Relaxed structures from a DFT study of Zn on Al's site in MgAl2O4 (Fd-3m)

They can include metastable forms and reference structures, such as a clean host or a free molecule. Learned potentials proposed many of the starting structures, and made any amorphous part.

A periodic cell (Al23Mg12O48Zn, net moment 1 μB), relaxed in DD-RSH-CAM with forces of up to 0.12 eV/Å left:
84
Lattice="-8.0847 -4.0424 4.0424 -4.0424 4.0424 8.0847 -4.0424 8.0847 -4.0424" pbc="T T T"
Al -4.017 6.06 -1.965
Al -6.053 8.078 -2.016
O -5.932 6.17 -1.903
O -9.978 3.934 -0.121
O -4.154 6.202 -0.074
O -5.95 7.97 -0.116
Al -2.01 2.019 0.008
Al -8.067 4.043 -0.014
Al -6.059 6.063 0
O -3.917 1.899 0.123
O -6.168 4.156 0.117
O -7.964 5.925 0.073
Mg -7.072 1.008 1.015
Mg -11.126 5.032 1.001
Mg -7.078 9.095 0.994
O -3.92 0.11 1.909
O -10.188 1.932 1.924
O -2.129 1.9 1.911
O -7.968 4.158 1.892
O -6.186 5.956 1.902
Al -4.038 2.021 2.022
Al -6.065 4.047 2.017
Al -8.101 6.065 1.964
O -8.25 7.918 1.961
O -8.197 -0.112 2.14
Al -10.103 0.018 2.075
O -5.948 2.141 2.131
O -4.156 3.933 2.132
O -10.015 6.153 2.119
O -12.234 3.926 2.15
Mg -5.05 -1.011 3.028
Mg -9.076 3.053 3.042
Mg -5.04 7.06 3.016
O -8.192 -1.917 3.924
O -4.158 2.142 3.92
O -5.949 3.933 3.925
O -8.233 6.091 3.89
O -10.072 7.936 3.892
O -9.961 -0.116 3.964
Al -8.08 0 4.043
Al -6.065 2.023 4.034
Al -4.04 4.042 4.036
Al -10.133 6.035 4.022
Zn -8.08 8.084 4.042
O -6.199 0.115 4.119
Al -12.136 4.042 4.056
O -7.968 1.917 4.16
O -10.226 4.15 4.164
O -12.025 5.941 4.159
O -6.087 8.232 4.191
O -7.928 10.078 4.194
Mg -11.11 1.01 5.056
Mg -7.06 5.045 5.068
Mg -11.12 9.107 5.069
O -7.965 0.112 5.945
O -6.166 1.902 5.941
O -3.927 4.158 5.944
O -10.209 5.956 5.94
Al -6.058 -0.017 6.009
O -12.008 4.163 5.961
Al -8.075 2.016 6.063
Al -10.099 4.046 6.068
Al -12.122 6.063 6.063
Al -14.145 8.08 6.059
O -7.911 8.25 6.124
O -9.984 2.138 6.182
O -8.191 3.926 6.183
O -14.037 6.17 6.188
O -5.953 6.183 6.186
O -12.237 7.962 6.166
Mg -9.09 -1.009 7.069
Mg -5.059 3.04 7.059
Mg -9.083 7.073 7.091
O -8.191 2.136 7.971
O -9.986 3.93 7.973
O -12.221 6.186 7.967
Al -10.101 2.021 8.084
Al -8.079 4.041 8.09
Al -14.112 6.091 8.106
O -10.218 0.113 8.197
O -12.011 1.905 8.199
O -6.17 4.152 8.203
O -10.219 1.904 9.986
Al -12.128 2.026 10.106

A periodic cell (Al23Mg12O48Zn, charge +1, net moment 2 μB), relaxed in DD-RSH-CAM with forces of up to 0.12 eV/Å left:
84
Lattice="-8.0847 -4.0424 4.0424 -4.0424 4.0424 8.0847 -4.0424 8.0847 -4.0424" pbc="T T T"
Al -4.022 6.09 -1.915
O -5.933 6.195 -1.887
O -9.986 3.913 -0.108
O -4.165 6.19 -0.067
O -5.952 7.984 -0.1
Al -2.03 2.031 -0.007
Al -8.052 4.052 -0.006
Al -6.072 6.081 0.028
O -3.932 1.917 0.108
O -6.158 4.183 0.114
O -7.976 5.951 0.102
Mg -7.05 1.003 1.017
Mg -11.137 5.04 0.991
Mg -7.082 9.102 1.026
O -3.926 0.11 1.903
O -10.207 1.939 1.92
O -2.139 1.909 1.902
O -7.965 4.138 1.88
O -6.201 5.969 1.93
Al -10.058 0.032 2.033
Al -2.024 0.015 2.025
Al -4.042 2.024 2.02
Al -6.057 4.047 2.022
Al -8.116 6.02 1.999
O -8.175 -0.11 2.149
O -5.943 2.142 2.132
O -4.156 3.932 2.14
O -10.023 6.161 2.116
O -8.281 7.962 2.1
O -12.242 3.929 2.15
Mg -5.058 -1.006 3.019
Mg -9.067 3.037 3.041
Mg -5.009 7.068 3.029
O -8.212 -1.915 3.915
O -9.992 -0.105 3.923
O -4.157 2.131 3.929
O -5.945 3.922 3.933
O -8.277 6.001 3.883
O -10.248 7.932 3.891
Al -8.094 -0.003 4.03
Al -6.066 2.025 4.023
Al -4.034 4.038 4.036
Al -10.116 5.923 4.016
Zn -7.894 7.901 4.037
O -6.192 0.108 4.12
Al -12.146 4.039 4.073
O -7.968 1.902 4.16
O -10.248 4.095 4.16
O -12.002 5.951 4.151
O -5.994 8.275 4.191
O -7.939 10.241 4.194
Mg -11.109 1.004 5.068
Mg -7.079 5.026 5.052
Mg -11.193 9.198 5.151
O -7.971 0.1 5.941
O -6.184 1.881 5.938
O -3.926 4.159 5.944
O -10.198 5.943 5.921
Al -6.086 -0.025 5.958
O -12.002 4.169 5.957
O -7.963 8.284 5.979
Al -8.091 2.012 6.062
Al -10.103 4.026 6.077
Al -12.099 6.068 6.057
Al -14.148 8.073 6.066
O -9.988 2.125 6.187
O -8.194 3.914 6.181
O -14.014 6.167 6.198
O -5.965 6.197 6.157
O -12.236 7.971 6.182
Mg -5.151 3.111 6.976
Mg -9.104 -1.018 7.069
Mg -9.095 7.085 7.067
O -8.2 2.139 7.971
O -9.989 3.924 7.97
O -12.163 6.208 7.967
Al -10.103 2.012 8.089
Al -8.094 4.053 8.084
Al -14 6.076 8.107
O -10.213 0.101 8.206
O -11.999 1.898 8.201
O -6.188 4.166 8.193
O -10.212 1.894 9.994
Al -12.124 2.026 10.099

A periodic cell (Al23Mg12O48Zn, charge +1, net moment 2 μB), relaxed in HSE06:
84
Lattice="-8.0847 -4.0424 4.0424 -4.0424 4.0424 8.0847 -4.0424 8.0847 -4.0424" pbc="T T T"
Al -4.026 6.1 -1.982
O -5.934 6.173 -1.911
O -9.988 3.938 -0.109
O -4.149 6.175 -0.096
O -5.951 7.972 -0.109
Al -2.02 2.022 0.003
Al -8.072 4.042 -0.009
Al -6.062 6.065 0.001
O -3.927 1.911 0.109
O -6.17 4.157 0.11
O -7.974 5.953 0.098
Mg -7.059 1.008 1.013
Mg -11.126 5.055 0.998
Mg -7.047 9.123 0.992
O -3.927 0.108 1.908
O -10.207 1.918 1.92
O -2.132 1.91 1.911
O -7.975 4.145 1.905
O -6.19 5.955 1.913
Al -2.023 0.005 2.018
Al -4.04 2.021 2.022
Al -6.058 4.038 2.024
Al -8.098 6.025 1.986
O -8.186 -0.104 2.132
Al -10.067 0.014 2.055
O -5.948 2.133 2.131
O -12.233 3.939 2.136
O -4.154 3.935 2.134
O -10.002 6.167 2.121
O -8.218 7.951 2.064
Mg -5.053 -1.008 3.019
Mg -9.082 3.029 3.043
Mg -5.032 7.049 3.009
O -8.198 -1.906 3.926
O -9.994 -0.105 3.937
O -4.153 2.132 3.933
O -5.953 3.931 3.935
O -8.222 6.105 3.906
O -10.063 7.95 3.907
Al -8.083 0 4.041
Al -6.061 2.022 4.038
Al -4.039 4.043 4.041
Al -10.138 6.023 4.027
Zn -8.083 8.086 4.042
O -6.172 0.105 4.145
Al -12.134 4.042 4.053
O -7.968 1.904 4.157
O -10.22 4.144 4.15
O -12.026 5.953 4.151
O -6.105 8.222 4.174
O -7.946 10.067 4.178
Mg -11.111 1.008 5.066
Mg -7.05 5.039 5.075
Mg -11.133 9.123 5.078
O -10.213 5.955 5.935
Al -6.099 -0.014 6.024
O -7.979 0.104 5.952
O -6.171 1.892 5.954
O -12.015 4.155 5.954
O -3.932 4.153 5.955
O -7.951 8.222 6.021
Al -8.086 2.021 6.064
Al -10.101 4.037 6.068
Al -12.124 6.063 6.063
O -9.993 2.132 6.176
O -8.19 3.931 6.172
O -14.036 6.173 6.192
O -5.955 6.193 6.17
O -12.233 7.971 6.174
Mg -5.077 3.047 7.048
Mg -9.105 -1.008 7.071
Mg -9.117 7.048 7.093
O -8.192 2.131 7.972
O -9.99 3.934 7.972
O -12.22 6.176 7.976
Al -10.103 2.021 8.085
Al -8.083 4.042 8.085
Al -14.105 6.097 8.099
O -10.216 0.108 8.198
O -12.015 1.911 8.197
O -6.17 4.154 8.192
O -10.215 1.909 9.994
Al -10.106 0.004 10.102
Al -12.122 2.022 10.103

A periodic cell (Al23Mg12O48Zn, charge +1, net moment 2 μB), relaxed in DD-RSH-CAM with forces of up to 0.23 eV/Å left:
84
Lattice="-8.0847 -4.0424 4.0424 -4.0424 4.0424 8.0847 -4.0424 8.0847 -4.0424" pbc="T T T"
Al -4.024 6.105 -1.978
O -5.929 6.177 -1.908
O -9.982 3.936 -0.113
O -4.153 6.181 -0.099
O -5.949 7.968 -0.114
Al -2.021 2.021 0.005
Al -8.071 4.043 -0.012
Al -6.061 6.063 0
O -3.925 1.907 0.113
O -6.174 4.159 0.113
O -7.97 5.947 0.099
Mg -7.06 1.008 1.014
Mg -11.128 5.053 0.997
Mg -7.044 9.126 0.987
O -3.924 0.111 1.905
O -10.207 1.918 1.918
O -2.135 1.907 1.908
O -7.97 4.148 1.899
O -6.195 5.951 1.908
Al -2.023 0.006 2.018
Al -4.04 2.021 2.021
Al -6.057 4.036 2.023
Al -8.099 6.02 1.979
O -8.19 -0.108 2.137
Al -10.064 0.016 2.062
O -5.945 2.135 2.134
O -12.237 3.935 2.142
O -4.157 3.932 2.137
O -10.001 6.167 2.124
O -8.224 7.941 2.051
Mg -5.054 -1.008 3.02
Mg -9.08 3.032 3.045
Mg -5.027 7.044 3.004
O -8.202 -1.903 3.923
O -9.987 -0.108 3.936
O -4.155 2.135 3.929
O -5.948 3.927 3.931
O -8.226 6.091 3.898
O -10.074 7.942 3.9
Al -8.083 0 4.042
Al -6.06 2.021 4.037
Al -4.039 4.042 4.04
Al -10.146 6.022 4.026
Zn -8.083 8.084 4.043
O -6.178 0.108 4.149
Al -12.137 4.042 4.054
O -7.963 1.903 4.161
O -10.225 4.149 4.154
O -12.026 5.946 4.154
O -6.091 8.229 4.183
O -7.938 10.079 4.186
Mg -11.111 1.008 5.065
Mg -7.044 5.033 5.081
Mg -11.138 9.126 5.08
O -7.977 0.108 5.947
O -10.217 5.951 5.93
Al -6.104 -0.016 6.023
O -6.173 1.887 5.951
O -12.012 4.16 5.951
O -3.929 4.157 5.95
O -7.942 8.228 6.033
Al -8.088 2.021 6.065
Al -10.101 4.037 6.068
Al -12.125 6.064 6.063
O -9.991 2.136 6.18
O -8.193 3.927 6.177
O -14.033 6.177 6.196
O -5.949 6.197 6.175
O -12.238 7.968 6.176
Mg -5.079 3.052 7.045
Mg -9.105 -1.008 7.071
Mg -9.121 7.044 7.097
O -8.196 2.135 7.97
O -9.988 3.932 7.968
O -12.224 6.181 7.972
Al -10.104 2.021 8.084
Al -8.084 4.043 8.086
Al -14.103 6.106 8.101
O -10.22 0.111 8.201
O -12.012 1.907 8.199
O -6.175 4.158 8.195
O -10.217 1.907 9.989
Al -10.106 0.006 10.101
Al -12.12 2.021 10.104
